With DFT-r2SCAN, we obtain for K2LiMnH6 [Fm-3m, No. 225] a max. atomic moment of 3.10 μ_B, a magnetisation μ_0M of 0.38 T, a magnitude of the spin polarisation of the Fermi-level density of states of 100 % and an energy change from FM to the most stable non-FM ordering of 60 meV per magnetic atom. With DFT-r2SCAN, we obtain for Fe3GaAl2 [P4/mmm, No. 123] a max. atomic moment of 2.53 μ_B, a magnetisation μ_0M of 0.00 T, a magnitude of the spin polarisation of the Fermi-level density of states of 0.00 % and an energy change from FM to the most stable non-FM ordering of -123 meV per magnetic atom. With DFT-r2SCAN, we obtain for Ti5Pb3 [Cmcm, No. 63] a max. atomic moment of 0.76 μ_B, a magnetisation μ_0M of 0.00 T, a magnitude of the spin polarisation of the Fermi-level density of states of 0.00 % and an energy change from FM to the most stable non-FM ordering of -28 meV per magnetic atom. Calculations on Li4FeSbO6 [C2, No. 5] with r²SCAN+U yield a max. atomic moment of 4.00 μ_B, a magnetisation μ_0M of 0.00 T and an energy change from FM to the most stable non-FM ordering of -2 meV per magnetic atom. With DFT-r2SCAN, we obtain for Ba3AlO [Pm-3m, No. 221] a max. atomic moment of 0.33 μ_B, a magnetisation μ_0M of 0.05 T, a magnitude of the spin polarisation of the Fermi-level density of states of 42 % and an energy change from FM to the most stable non-FM ordering of 18 meV per magnetic atom. With r²SCAN+U+rVV10, we obtain for Al4V2O9 [P-3c1] a max. atomic moment of 1.52 μ_B, a magnetisation μ_0M of 0.00 T and an energy change from FM to the most stable non-FM ordering of -2 meV per magnetic atom. Calculations on Fe14AlGe [Cmmm] with DFT-r2SCAN yield a max. atomic moment of 2.85 μ_B, a magnetisation μ_0M of 2.19 T, a magnitude of the spin polarisation of the Fermi-level density of states of 34 % and an energy change from FM to the most stable non-FM ordering of 48 meV per magnetic atom. With r²SCAN+U, we obtain for Li3Cr4O8 [R-3m, No. 166] a max. atomic moment of 2.39 μ_B, a magnetisation μ_0M of 0.00 T and an energy change from FM to the most stable non-FM ordering of -11 meV per magnetic atom. Calculations on Cs2Pd2RhSe4 [Fmmm, No. 69] with DFT-HSE06 (remark: the magnetic order is undecided) yield a max. atomic moment of 0.74 μ_B, a magnetisation μ_0M of 0.04 T and an energy change from FM to the most stable non-FM ordering of 0.0 meV per magnetic atom. With r²SCAN+rVV10, we obtain for InV4Te8 [F-43m, No. 216] a max. atomic moment of 1.94 μ_B, a magnetisation μ_0M of 0.23 T, a magnitude of the spin polarisation of the Fermi-level density of states of 86 % and an energy change from FM to the most stable non-FM ordering of 9 meV per magnetic atom. With r²SCAN+U+rVV10, we obtain for Ba2FeO3Br [P4/nmm] a max. atomic moment of 3.75 μ_B, a magnetisation μ_0M of 0.00 T and an energy change from FM to the most stable non-FM ordering of -148 meV per magnetic atom. With DFT-PBEsol, we obtain for D03 Fe3Ga a max. atomic moment of 2.39 μ_B, a magnetisation μ_0M of 1.51 T, a magnitude of the spin polarisation of the Fermi-level density of states of 43 % and an energy change from FM to the most stable non-FM ordering of 46 meV per magnetic atom. In experiments on Fe3Ga (Fm-3m), the ordered moment is 1.7 μB (for Fe).